{"compound": "cubic germanium(II) telluride", "space_group": "Fm-3m, no. 225", "method": "PBE", "bulk modulus [GPa]": 48, "measured": "GeTe (rhombohedral, R3m): bulk modulus = 38.7 GPa (ceramic, 300 K, derived from ultrasonic sound velocities)"}
{"compound": "wurtzite cadmium(II) telluride", "system": "relaxed from Cmc2_1", "method": "PBE", "bulk modulus [GPa]": 35, "measured": "CdTe (zincblende, F-43m): bulk modulus = 42.4 GPa"}
{"compound": "Ta2NbC3", "space_group": "C2/m, no. 12", "method": "SevenNet-l3i5 (machine-learned potential)", "bulk modulus [GPa]": 315}
{"compound": "TaNbSe8", "space_group": "P422, no. 89", "method": "PBE", "bulk modulus [GPa]": 48}
{"compound": "ScInGa2S6", "space_group": "P-3m1, no. 164", "method": "SevenNet-l3i5 (machine-learned potential)", "bulk modulus [GPa]": 74}
{"compound": "GaBP2", "space_group": "Ima2, no. 46", "method": "PET-MAD-S 1.6 (machine-learned potential)", "bulk modulus [GPa]": 114}
{"compound": "wurtzite boron monophosphide", "space_group": "P63mc, no. 186", "method": "PBEsol", "bulk modulus [GPa]": 170, "measured": "BP (F-43m): bulk modulus = 173 GPa"}
{"compound": "InGaPSb", "space_group": "P3m1, no. 156", "method": "PBE", "bulk modulus [GPa]": 49}
{"compound": "Pb3ZrTi2O9", "space_group": "Cmm2, no. 35", "method": "PBE", "bulk modulus [GPa]": 59}
{"compound": "Pt", "space_group": "Fm-3m", "method": "rSCAN", "bulk modulus [GPa]": 272, "measured": "bulk modulus = 288.4 GPa (extrapolated to 0 K)"}
{"compound": "Se2MoO9", "space_group": "Cmmm, no. 65", "method": "PET-OMAD-S (machine-learned potential)", "bulk modulus [GPa]": 140}
{"compound": "CuAgBrI", "space_group": "R3m", "method": "MACE-MPA-0 (machine-learned potential)", "bulk modulus [GPa]": 34}
{"compound": "alpha-elemental tin", "method": "PBEsol", "bulk modulus [GPa]": 43, "measured": "bulk modulus = 42.6 GPa (α (diamond cubic))"}
{"compound": "MgIr2O4", "space_group": "Fd-3m", "method": "PBEsol", "bulk modulus [GPa]": 180}
{"compound": "Ga3PAs2", "space_group": "P3m1, no. 156", "method": "GFN1-xTB (tight binding)", "bulk modulus [GPa]": 61}
{"compound": "Pd2BiSn", "space_group": "P-6m2, no. 187", "method": "PBE", "bulk modulus [GPa]": 94}
{"compound": "PdCoSi2", "space_group": "P4mm, no. 99", "method": "SevenNet-0 (machine-learned potential)", "remark": "doubtful: it relaxed to a cell whose proportions differ from the given one's by over 8%", "bulk modulus [GPa]": 161}
{"compound": "cuprite-type aurous oxide", "method": "WC", "bulk modulus [GPa]": 119}
{"compound": "YPdBi (yttrium palladium bismuthide)", "space_group": "F-43m, no. 216", "system": "at the lattice parameters of YNiBi", "method": "LDA", "bulk modulus [GPa]": 160}
{"compound": "Ge2N2O", "space_group": "Imm2, no. 44", "method": "PBE", "bulk modulus [GPa]": 79}
{"compound": "InGaAsSb", "space_group": "R3m", "method": "PET-OMAD-S (machine-learned potential)", "bulk modulus [GPa]": 51}
{"compound": "MgZn2S2Se", "space_group": "P3m1, no. 156", "method": "SevenNet-l3i5 (machine-learned potential)", "bulk modulus [GPa]": 61}
{"compound": "Fe2CoPt", "space_group": "Cmcm, no. 63", "method": "EAM (force field)", "bulk modulus [GPa]": 241}
{"compound": "Al6PAs5", "space_group": "Cm", "method": "PBEsol", "bulk modulus [GPa]": 75}
{"compound": "MgCd2Ca2HgO6", "space_group": "Cm, no. 8", "method": "SevenNet-l3i5 (machine-learned potential)", "bulk modulus [GPa]": 90}
{"compound": "B20 cobalt monosilicide", "method": "GFN1-xTB (tight binding)", "bulk modulus [GPa]": 194, "measured": "bulk modulus = 207 GPa"}
{"compound": "InGa7Sb8", "space_group": "P3m1, no. 156", "method": "PET-MAD-S 1.6+D3(BJ) (machine-learned potential)", "bulk modulus [GPa]": 50}
{"compound": "TiC", "space_group": "Fm-3m", "system": "on the lattice of HfC", "method": "AM05", "bulk modulus [GPa]": 101, "measured": "unstrained TiC (cubic, Fm-3m): bulk modulus = 242 GPa (polycrystal, 293 K)"}
{"compound": "Al2PAs", "space_group": "P-4m2, no. 115", "method": "PBE+D4", "bulk modulus [GPa]": 81}
{"compound": "Fe2CoNi", "space_group": "P4/mmm, no. 123", "method": "MACE-MPA-0 (machine-learned potential)", "bulk modulus [GPa]": 151}
{"compound": "Ti2V2Si3Ge", "space_group": "Pm, no. 6", "method": "PET-OMat-S (machine-learned potential)", "bulk modulus [GPa]": 149}
{"compound": "NaCl-type yttrium monobismuthide", "method": "PBE", "bulk modulus [GPa]": 54}